First-principles data

- Cd$_{4}$SSe$_{2}$Te in Cmmm: DFT-PBEsol V/N 23 Å^3/atom
- Ni$_{9}$Cu$_{2}$Ag in C2/m: DFT-PBEsol (remark: doubtful: it relaxed to a cell whose proportions differ from the given one's by over 8%) E$_{form}$ 0.1 eV per atom
- Heusler MnNi2Sb in Fm-3m: DFT-HSE06 V/N 14 Å^3/atom; vs experimental value: volume = 13.50 Å³/atom (diffraction)
- Ca$_{2}$PdInN in P4/mmm: PET-OMat-S (machine-learned potential) E$_{form}$ -0.5 eV per atom
- Zr$_{2}$O in P4$_{2}$/mnm: DFT-PBEsol E$_{form}$ -1.9 eV per atom
- Ta$_{2}$Mo$_{3}$Ni in R$\bar{3}$m: DFT-r2SCAN E$_{form}$ 0.0 eV per atom
- MgCoGa in I4mm, in the MgRuGa lattice: DFT-r2SCAN magnetization M 0.3 μB/atom
- Al$_{2}$O$_{3}$ in P6$_{3}$/mmc, pressurized to 8 GPa: DFT-HSE06 calculated band-gap energy 6.5 eV; vs experimental value: Al2O3 (R-3c) at ambient pressure: band gap = 8.8 eV
- ordered MoGe$_{0.5}$Si$_{1.5}$ in C2: DFT-PBEsol polycrystalline longitudinal elastic wave velocity v$_{l}$ 7.126 km s⁻¹, transverse wave speed c$_{T}$ in a polycrystalline solid 4.027 km s⁻¹, Debye temperature from elastic constants 558.2 K
- Li$_{5}$Se in P$\bar{6}$2m: DFT-r2SCAN V/N 17 Å^3/atom
- Ta$_{2}$Nb$_{2}$Co$_{4}$Si$_{3}$Ge in I$\bar{4}$2m: DFT-PBEsol bulk modulus B$_{0}$ 211 GPa
- orthorhombic NiGe in Pnma, +1% uniaxial strain parallel to [001]: PET-OMAD-S (machine-learned potential) (remark: without LO-TO splitting) highest Γ-point phonon frequency 276 cm⁻¹
- Zr$_{2}$MoB$_{6}$ in P6/mmm: DFT-PBEsol ρ(300 K) 25 μΩ·cm
- 2H-Si$_{0.5}$Ge$_{0.5}$, applied [11$\bar{2}$0]–[0001] shear of +1.2%: PET-OMat-S (machine-learned potential) energy difference ΔE with respect to the unstrained lattice 0.434 meV per atom, shear stress σ$_{s}$ 0.531 GPa
- NaAsSe$_{2}$ in R$\bar{3}$m: DFT-PBEsol static ε$_{r}$ 66
- Mn$_{2}$SnSe$_{4}$ in Cmmm, in the Mn$_{2}$SnS$_{4}$ lattice: DFT-r2SCAN lowest optical phonon frequency at Γ (imaginary shown as negative) 68.80 cm⁻¹
- Pb4SnTe5 in Immm: DFT-HSE06 V/N 34 Å^3/atom
- BaCuGa in P4/nmm, in the BaPdGa lattice: DFT-PBEsol density of states N(E) averaged over approximately E$_{F}$ ± 0.2 eV 0.920 states/eV per atom, free-carrier plasma energy averaged over all directions 3.175 eV, Drude ħω_p (ab-plane component) 3.674 eV, intraband plasma energy for polarisation parallel to the c axis 1.806 eV, product of resistivity and electron mean free path, averaged over directions 16.90 10⁻¹⁶ Ω m², in-plane ρλ product 12.88 10⁻¹⁶ Ω m²
- CoIrGe$_{2}$ in Pmn2$_{1}$, -2% uniaxial strain parallel to [010]: r2SCAN+SOC density of states N(E) averaged over approximately E$_{F}$ ± 0.2 eV 0.700 states/eV per atom
- InGa$_{3}$BAs$_{5}$ in Cm: DFT-r2SCAN effective mass of electrons 0.08 m_0
- Cu$_{4}$P in I4/m: DFT-HSE06 bulk modulus B$_{0}$ 126 GPa
- Ir3Mg in Cmmm, on the lattice of Ir3Zn: mBEEF calculated band-gap energy 0.0 eV
- YHf2Al6 in P6/mmm: DFT-PBEsol density of states N(E) averaged over approximately E$_{F}$ ± 0.2 eV 0.339 states/eV per atom, modulus of rigidity (Hill average) 72.90 GPa, polycrystalline Young's modulus (Hill) 177.4 GPa, elastic tensor component C$_{11}$ 200.0 GPa, elastic tensor component C$_{12}$ 52.82 GPa, elastic tensor component C$_{13}$ 68.52 GPa
- hexagonal diamond Si, (0001) in-plane biaxial strain of +1.5%: PET-OMat-S (machine-learned potential) lowest optical phonon frequency at Γ (imaginary shown as negative) 109.9 cm⁻¹, mean phonon thermal conductivity κ$_{ph}$ at a temperature of 300 K 103.8 W/(m·K), phonon thermal conductivity κ$_{ph}$ in the plane normal to c at 300 K 105.9 W/(m·K), lattice contribution to the c-axis thermal conductivity at 300 K 99.62 W/(m·K), κ$_{l}$,avg (300 K, no isotope scattering) 109.9 W/(m·K); vs experimental value: unstrained Si (cubic, Fd-3m): thermal conductivity = 149 W/(m K) (single crystal); unstrained Si (diamond cubic, Fd-3m): thermal conductivity = 150 W/(m K) (300 K); unstrained Si (diamond, Fd-3m): thermal conductivity = 148 W/(m K)